Calculations on VCr2CdO6 (R3) with WC yield a density of states within about 0.2 eV of the Fermi energy of 0.489 states/eV per atom, a spin polarisation in the vicinity of the Fermi level of 99.99 % and a maximum spin magnetic moment on a single atom of 2.569 μ_B.
With PBEsol, we obtain for BaZnInGa2 (Imm2) a density of states within about 0.2 eV of the Fermi energy of 0.363 states/eV per atom, a shear modulus (VRH average) of 30.85 GPa, an aggregate Young's modulus Y (VRH) of 77.11 GPa, a Voigt-Reuss-Hill Poisson ratio ν_VRH of 0.249, a polycrystalline longitudinal sound velocity of 3.744 km s⁻¹ and a polycrystalline transverse sound velocity of 2.163 km s⁻¹.
Calculations on Cu2ErAs2 (P-3m1) (keeping the UCu2As2 lattice) with HSE06 yield a density of states within about 0.2 eV of the Fermi energy of 0.366 states/eV per atom, a spin polarisation in the vicinity of the Fermi level of 0.18 % and a maximum spin magnetic moment on a single atom of 3.010 μ_B.
With HSE06, we obtain for SnZrHfTe6 (P3m1) a density of states within about 0.2 eV of the Fermi energy of 0.118 states/eV per atom.
Calculations on GaZnNi4Hf2 (P-3m1) with mBEEF yield a density of states within about 0.2 eV of the Fermi energy of 0.614 states/eV per atom.
With PBEsol, we obtain for Ag2Pd3 (P4/mmm) (+2% isotropic strain within the (001) plane) (remark: doubtful) a density of states within about 0.2 eV of the Fermi energy of 0.866 states/eV per atom and an E_strain of 4.884 meV/atom.
With AM05, we obtain for AgNiZrSi2 (I-4m2) a density of states within about 0.2 eV of the Fermi energy of 0.328 states/eV per atom.
With OFR2, we obtain for D019 SnNi3 (at p = 2 GPa) a density of states within about 0.2 eV of the Fermi energy of 0.594 states/eV per atom.
Calculations on Cd2Pd5Mg (I4/mmm) with PBEsol yield a density of states within about 0.2 eV of the Fermi energy of 0.215 states/eV per atom, a shear modulus (VRH average) of 45.77 GPa, an aggregate Young's modulus Y (VRH) of 124.2 GPa, an elastic stiffness constant C11 of 212.4 GPa, an elastic stiffness constant C12 of 80.59 GPa and an elastic stiffness constant C13 of 138.3 GPa.
Experimentally, NpAs (Fm-3m) has an ordered moment of 2.5 μB (for Np). With PBEsol, we obtain for rock salt neptunium arsenide a density of states within about 0.2 eV of the Fermi energy of 3.518 states/eV per atom, an average electron speed at the Fermi level of 0.842 10⁵ m/s, a spin polarisation in the vicinity of the Fermi level of 91.07 % and a maximum spin magnetic moment on a single atom of 3.581 μ_B.
With r2SCAN, we obtain for Pd2Ir5W (Fmmm) a density of states within about 0.2 eV of the Fermi energy of 0.831 states/eV per atom.
With PBEsol, we obtain for TiZrGe (P-62m) (at p = 15 GPa) a density of states within about 0.2 eV of the Fermi energy of 0.633 states/eV per atom.